Mn2Ni2PdCu (space group I4/mmm)
functional: r2SCAN
magnetic moment: 1.58 μ_B/atom

tetragonal ordered Ta2W0.5Mo0.5 (space group P4/mmm), (110)-oriented surface, film thickness 4.5 Å
functional: LDA
remark: doubtful: it includes the strain energy of another functional's geometry
surface energy γ: 2.96 J m-2

rhombohedral As2BaHf (space group R-3m), (11-20)-oriented surface, film thickness 4.0 Å
functional: r2SCAN
mean nearest-neighbour (NN) spacing: 2.761 Å
slab thickness between the outermost nuclei: 2.575 Å
smallest interatomic separation: 2.594 Å

orthorhombic BiCuF2S (space group Cmcm)
functional: HSE06
calculated energy band gap: 3.12 eV

tetragonal N2OZr2 (space group I4/mmm), (101)-oriented surface, film thickness 7.5 Å
functional: LDA
electron affinity χ: 3.17 eV

VNi2Al (space group P4/mmm), (110) surface, 5.6 Å film
functional: PET-OMat-S (machine-learned potential)
surface energy γ: 2.13 J m-2

tetragonal MoO6V2 (space group P42/mnm), (100)-oriented surface, film thickness 4.7 Å
functional: HSE06
ionization potential (IP): 5.76 eV

tetragonal Ge2Ru2Sc (space group I4/mmm), neutral native Ge interstitial, supercell of 25 atoms
functional: r2SCAN
maximum change in position of a host atom: 0.569 Å

orthorhombic Au4GaHf (space group Cmmm), (100)-oriented surface, film thickness 9.8 Å
functional: r2SCAN+SOC
remark: doubtful: it includes the strain energy of another functional's geometry
surface energy γ: 1.06 J m-2

Ba2ZrSnO6 (space group I4/mmm), F substituting for O, 1 in 18
functional: PBEsol
remark: doubtful
calculated max. energy gap near E_F: 2.857 eV
experimental value: undoped BaZr0.5Sn0.5O3 (alloy, Pm-3m): band gap 4.2 eV (UV-vis diffuse reflectance at room temperature)

orthorhombic AuKSe (space group Cmcm), Hg substitutional on Au, 1 in every 8 substituted
functional: PBEsol
calculated energy gap between occupied and unoccupied states: 0.022 eV

Ca4Se3 (space group R-3m)
functional: PBEsol
V/N: 28.1 Å3/atom

Zr2TiVS8 (space group P2/m), Se substituting for S (site 4 of 4), 1 in 16
functional: r2SCAN+rVV10
DOS within ~0.4 eV of E_F: 0.192 states/eV per atom
spin polarization around the Fermi energy: 83.50 %
total spin moment per cell: 2.001 μB
max. atomic spin moment m_s: 1.486 μB

Al3AsSb2 (space group P63mc), neutral Al vacancy (next to 3 As and 1 Sb), 48-atom cell, from the pure elements
functional: r2SCAN+D4
remark: doubtful: it includes the strain energy of another functional's geometry
E_f: 3.52 eV

LiNbO3-type MgO3Ti, Ir substitutional on Ti, 25% Ir-doped
functional: GW (G0W0 from r2SCAN)
calculated energy gap between occupied and unoccupied states: 0.935 eV

HfNb3CN2 (space group C2), V substituting for Nb (site 3 of 3), 1 in 15
functional: optB88-vdW
remark: doubtful: it includes the strain energy of another functional's geometry
substitutional energy: 0.35 eV

hexagonal Cu3Mg2P (space group P63/mmc), As substitutional on P, 1 in every 6 substituted
functional: HSE06
DOS within ~0.4 eV of E_F: 0.169 states/eV per atom

modified spinel Mg2O4Si, Bi substitutional on Si, 1 in every 4 substituted
functional: r2SCAN
substitutional energy: 7.53 eV

triclinic AuI7Pb2 (space group P-1), (100)-oriented surface, film thickness 17.3 Å
functional: PBEsol
surface energy γ: 0.11 J m-2

Fe6B2Si (space group Immm), Mn substituting for Fe (10-fold site), 1 in 24
functional: MACE-MPA-0 (machine-learned potential)
substitutional energy: -0.14 eV

tetragonal ordered PbSe0.75Te0.25 (space group I4/mmm), neutral native Te interstitial, supercell of 32 atoms
functional: r2SCAN
maximum change in position of a host atom: 1.410 Å

Pd2Te2SeS (space group P3m1), sheet, 1 layer
functional: r2SCAN+D3(BJ)
energy of cleavage: 0.93 J m-2

orthorhombic O4TiV (space group Pmma)
functional: r2SCAN+D3(BJ)-ATM
spin polarization around the Fermi energy: 99.53 %
max. atomic spin moment m_s: 0.911 μB

NiAs-type ScTe (space group P63/mmc), (11-20) surface, 10.1 Å film
functional: PBEsol
surface energy γ: 0.85 J m-2

cubic MnNiSn (space group F-43m)
functional: r2SCAN
DOS within ~0.2 eV of E_F: 0.598 states/eV per atom
Fermi-surface average of v_F: 5.722 10⁵ m/s
spin polarization around the Fermi energy: -15.90 %
max. atomic spin moment m_s: 3.921 μB

tetragonal Cd2CuGaTe4 (space group I-42m), In substitutional on Cd, 1 in every 8 substituted
functional: LDA
calculated energy gap between occupied and unoccupied states: 0.000 eV

rhombohedral Al2BaBi2O7 (space group R32), Sn substitutional on Bi, 1 in every 8 substituted
functional: r2SCAN
total spin moment per cell: 1 μB
max. atomic spin moment m_s: 0.116 μB

orthorhombic CuO2Sr, Sb substitutional on Cu, 1 in every 8 substituted
functional: r2SCAN
remark: doubtful
substitutional energy: 0.14 eV

orthorhombic ordered Cs1.5Rb0.5IrClBr5 (space group Pmm2)
functional: r2SCAN
magnetic moment: 0.11 μ_B/atom

MgHg2Te3 (space group Imm2)
functional: r2SCAN
formation energy per atom: -0.47 eV per atom

orthorhombic As4Cd2Ge (space group Pnma), Li substitutional on As (4-fold site), 1 in every 16 substituted
functional: LDA
remark: doubtful: it includes the strain energy of another functional's geometry
substitutional energy: 0.23 eV

rhombohedral Fe4Mn2Ni (space group R-3m)
functional: PBEsol
remark: without LO-TO splitting
highest Γ-point phonon frequency: 309 cm^-1